{"formula": "Br6 Li1 Rb2 Rh1", "sg": "P-3m1, No. 164", "case": "uniaxial [11-20] strain of +1%", "xc": "DD-r2SCANH", "calculated minimum vertical band gap [eV]": 4.336}
{"formula": "In2 Sb1 Te1", "sg": "P4/mmm, No. 123", "xc": "DFT-HSE06", "calculated E_gap [eV]": 0.00}
{"formula": "Al1 Ga3 P2 Sb2", "sg": "C2, No. 5", "xc": "PET-OMAD-S+D3(BJ) (machine-learned potential)", "modulus of rigidity (Hill average) [GPa]": 36.68, "VRH Young's modulus [GPa]": 93.21, "Γ-point frequency of the computational cell's topmost phonon branch [cm^-1]": 434.6, "excess enthalpy over a mechanical mixture of I-42d Al2PSb and I-42d Ga2PSb [meV atom⁻¹]": 3.473, "VRH Poisson's ratio": 0.271, "Vickers hardness (empirical model) [GPa]": 5.539}
{"formula": "Ge1 In1 Sb2", "sg": "R-3m, No. 166", "case": "at the lattice parameters of InSnSb2", "xc": "PET-OMat-S (machine-learned potential)", "wavenumber of the lowest-lying optical phonon at the Brillouin zone centre (negative if imaginary) [cm^-1]": 46.48}
{"formula": "Hf3TiO8", "sg": "C2/m", "case": "-2.4% biaxial strain in the (001) plane, other dimensions held", "xc": "DFT-r2SCAN", "mean nearest-neighbour distance [Å]": 1.983, "smallest first-neighbour distance of oxygen [Å]": 1.946, "largest O–ligand distance in the first coordination shell [Å]": 2.068}
{"formula": "Al2 Cu1 Se4", "sg": "I-42m, No. 121", "xc": "DFT-r2SCAN", "formation enthalpy [eV/atom]": -0.75}
{"formula": "S1 Sc3 Se2", "sg": "Immm, No. 71", "case": "uniaxial [001] strain of +2%", "xc": "HSE12s", "wavenumber of the lowest-lying optical phonon at the Brillouin zone centre (negative if imaginary) [cm^-1]": 97.20}
{"formula": "TaMo4", "sg": "I4/m", "xc": "EAM (force field)", "wavenumber of the lowest-lying optical phonon at the Brillouin zone centre (negative if imaginary) [cm^-1]": 139.6}
{"formula": "AlHf2Ti", "sg": "P4/mmm", "xc": "DFT-r2SCAN", "atomic volume [A^3/atom]": 19.3}
{"formula": "Ca1 Se2 Sn1", "sg": "R-3m, No. 166", "xc": "DFT-PBEsol", "calculated E_gap [eV]": 0.83}
{"formula": "Al4 As5 Ga4 P3", "sg": "Cm, No. 8", "xc": "DFT-HSE06", "calculated E_gap [eV]": 2.04}
{"formula": "ordered MgS0.5Te0.5", "sg": "R3m, No. 160", "xc": "DFT-r2SCAN", "wavenumber of the lowest-lying optical phonon at the Brillouin zone centre (negative if imaginary) [cm^-1]": 31.44}
{"formula": "O8 P2 Sr1 Ti1", "sg": "P-3, No. 147", "xc": "DFT-r2SCAN", "atomic volume [A^3/atom]": 12.6, "lab value": "O8 P2 Sr1 Ti1 (C2/c): volume 12.90 Å³/atom (293 K, diffraction)"}
{"formula": "baddeleyite-type HfO2", "case": "uniaxial [100] strain of -3.6%", "xc": "PET-MAD-S 1.6 (machine-learned potential)", "lattice thermal conductivity at room temperature, averaged over x, y and z [W/m-K]": 13.12, "mean phonon thermal conductivity κ_ph at room temperature, excluding phonon-isotope scattering [W/m-K]": 13.18, "lab value": "unstrained HfO2 (monoclinic, P21/c): thermal conductivity 1.14 W/(m K)"}
{"formula": "In1 N3 Sc2", "sg": "P-3m1, No. 164", "xc": "DFT-r2SCAN", "calculated minimum vertical band gap [eV]": 2.483}
{"formula": "CdAlSbTe", "sg": "R3m", "xc": "DFT-PBEsol", "formation enthalpy [eV/atom]": -0.24}
{"formula": "α-AgGaO2", "sg": "R-3m", "case": "-1% biaxial strain in the (0001) plane", "xc": "PBEsol on HSE06 bands + spin-orbit coupling", "300 K electron mobility averaged over x, y and z [cm²/Vs]": 244.8, "mean mobility of electrons parallel to the strained plane at room temperature [cm²/Vs]": 183.9, "μ_n (300 K, normal to strain plane) [cm²/Vs]": 366.8, "directionally averaged hole mobility at room temperature [cm²/Vs]": 31.99, "average μ_h in the strain plane at room temperature [cm²/Vs]": 32.37, "out-of-plane hole mobility at room temperature (normal to the strain plane) [cm²/Vs]": 31.23}
{"formula": "TaCr2", "sg": "Fd-3m", "case": "+1.5% biaxial strain in the (111) plane", "xc": "r2SCAN+SOC", "electronic density of states near the Fermi level (within about 0.2 eV) [states/eV per atom]": 0.884, "strain energy per atom [meV atom⁻¹]": 7.037, "avg. in-plane stress (+ = tension) [GPa]": 5.441}
{"formula": "ordered MgS0.8Te0.2", "sg": "I-4m2, No. 119", "case": "biaxially strained by +1.5% in the (001) plane", "xc": "DFT-r2SCAN", "strain energy per atom [meV atom⁻¹]": 1.524, "avg. in-plane stress (+ = tension) [GPa]": 0.646}
{"formula": "Cd1 Te3 Zn2", "sg": "Cmc21, No. 36", "xc": "r2SCAN+D3(BJ)-ATM", "formation enthalpy [eV/atom]": -0.53}
{"formula": "Ba2 Bi1 O6 Os1", "sg": "R-3, No. 148", "case": "under 1.5 GPa", "xc": "r2SCAN+rVV10", "remark": "not the ground state", "atomic volume [A^3/atom]": 15.1}
{"formula": "Ca1 Mg1 O6 Sc1 W1", "sg": "Cm, No. 8", "xc": "r2SCAN+D3(BJ)-ATM", "calculated E_gap [eV]": 0.00}
{"formula": "Ge1 S3 Se1 Zn2", "sg": "Cm, No. 8", "xc": "DFT-PBEsol", "atomic volume [A^3/atom]": 21.4}
{"formula": "Bi3 Ga5 P1 Sb1", "sg": "Imm2, No. 44", "xc": "sX-LDA", "calculated E_gap [eV]": 0.00}